Calculated properties

monoclinic hafnium titanate (Pc), on the lattice of HfZrO4
functional: PBEsol
electron band mass: 1.69 mₑ

trigonal CaMg2Sb2 (P-3m1), -1.5% biaxial strain in the (0001) plane
functional: LDA
mean atomic volume: 27 A^3/atom
experiment: unstrained CaMg2Sb2 (P-3m1): volume = 28.51 Å³/atom (diffraction)

hexagonal CaPb2 (P6_3/mmc), -1% biaxial strain in the (0001) plane
functional: PET-OMat-S (machine-learned potential)
mean atomic volume: 32 A^3/atom

Cu2InAlSe4 (P-3m1), +2.25% uniaxial strain along [11-20]
functional: PBE
mean transverse normal strain: -0.558 %

Ti3C2Si (P63/mmc)
functional: LDA
density of states N(E) averaged over approximately EF ± 0.4 eV: 0.295 states/eV per atom

cubic Ni2MnSi (Fm-3m)
functional: PET-OMat-S (machine-learned potential)
c11: 191.3 GPa
c12: 194.8 GPa
c44: 91.75 GPa

rhombohedral MgCuO2 (R-3m)
functional: r2SCAN
remark: doubtful: it includes the strain energy of another functional's geometry
E_form: -1.8 eV/atom

monoclinic HfZrSi2 (P2_1/m)
functional: PET-OMAD-S (machine-learned potential)
mean atomic volume: 17 A^3/atom

ZnGa6SiN8 (Pm), at 6 GPa
functional: PBEsol
unit cell dimension a: 5.450 Å
unit-cell parameter b: 3.109 Å
lattice parameter c: 10.19 Å
theoretical density: 6.003 g/cm³
mean distance to the closest neighbouring atom: 1.867 Å
shortest N–neighbor distance in the first coordination shell: 1.709 Å

orthorhombic Ni3Cu3Sn2 (Pmm2), +3% shear strain between [010] and [001]
functional: PBE
density of states N(E) averaged over approximately EF ± 0.2 eV: 0.539 states/eV per atom
E_strained − E_unstrained: 1.475 meV/atom
shear stress: 1.169 GPa

double perovskite Ba2CoWO6, +1.5% biaxial strain in the (001) plane
functional: PBE
density of states N(E) averaged over approximately EF ± 0.2 eV: 0.444 states/eV per atom
near-EF spin polarization: -99.99 %
maximum spin magnetic moment on a single atom: 2.568 μB
experiment: Ba2CoWO6 (Fm-3m): ordered moment = 2 μB (for Co, at 2 K, by neutron diffraction, on a powder)

δ-titanium dihydride, -2.25% biaxial strain in the (110) plane, other dimensions held
functional: PBEsol
density of states N(E) averaged over approximately EF ± 0.2 eV: 0.528 states/eV per atom
average Fermi velocity: 1.999 10⁵ m/s
E_strained − E_unstrained: 6.728 meV/atom
mean in-plane stress σ∥ (positive = tensile): -7.709 GPa

Sn2GeSiO8 (Cmm2), -1.5% uniaxial strain along [001]
functional: PBEsol+D3(BJ)
calculated band gap: 1.6 eV

cubic cobalt aluminide (P2_13), +4.5% biaxial strain in the (111) plane, other dimensions held
functional: PBEsol
remark: doubtful
E_strained − E_unstrained: 53.56 meV/atom

In2GaP3 (Imm2)
functional: PET-OMAD-S+D3(BJ) (machine-learned potential)
E_form: -0.2 eV/atom

pyrargyrite silver thioantimonite (R3c), -2.4% biaxial strain in the (0001) plane, other dimensions held
functional: HSE06@PBE
calculated lowest direct bandgap: 1.489 eV

tetragonal CSi3 (P-4m2)
functional: PBE
bulk modulus B: 121 GPa

monoclinic diiodine pentoxide (P2_1/c), -1.5% biaxial strain in the (010) plane
functional: PBEsol
E_strained − E_unstrained: 1.284 meV/atom
mean in-plane stress σ∥ (positive = tensile): -0.933 GPa

RbLaTiNbO6 (F-43m)
functional: PBE
density of states N(E) averaged over approximately EF ± 0.2 eV: 0.220 states/eV per atom

trigonal GeSiO4 (P321)
functional: SCAN
electron band mass: 0.56 mₑ

trigonal Al8Te3Se3S2 (P3m1)
functional: PBE+D3(BJ)
mean atomic volume: 26 A^3/atom

hexagonal scandium mononitride (P6_3mc), on the lattice of InN
functional: B3PW91
calculated lowest direct bandgap: 4.550 eV
experiment: unstrained ScN (rock-salt, Fm-3m): smallest direct gap = 2.1 eV

tetragonal KLaTi2O6 (P4/mmm)
functional: r2SCAN
E_form: -3.4 eV/atom

rocksalt sodium bromide
functional: r²SCAN+D4
calculated band gap: 5.1 eV
experiment: band gap = 7.4 eV

orthorhombic SrAl3Ga (Cmme)
functional: r2SCAN
density of states N(E) averaged over approximately EF ± 0.4 eV: 0.232 states/eV per atom

trigonal CdCu3S2Se2 (P3m1)
functional: PET-OMAD-S (machine-learned potential)
lowest optical phonon frequency at Γ (imaginary shown as negative): 30.13 cm^-1

In3Au (Fm-3m)
functional: MS2
remark: doubtful: it includes the strain energy of another functional's geometry
E_form: 0.0 eV/atom

trigonal Ga8Se5S3 (P3m1)
functional: PBEsol+D3
remark: doubtful: it includes the strain energy of another functional's geometry
E_form: -0.6 eV/atom

rhombohedral GaAl5N6 (R3)
functional: HSE06@PBE
calculated band gap: 4.9 eV

tetragonal CuIn (P4/mmm)
functional: PBE
unit cell dimension a: 3.097 Å
lattice parameter c: 3.721 Å
theoretical density: 8.299 g/cm³
mean distance to the closest neighbouring atom: 2.874 Å

trigonal CoAl2 (P-3m1), at 4 GPa
functional: WC
magnetic moment per atom: 0.1 μ_B/atom

double perovskite Ba2ScNbO6
functional: RPBE
remark: without LO-TO splitting
ω_max(Γ): 740 cm^-1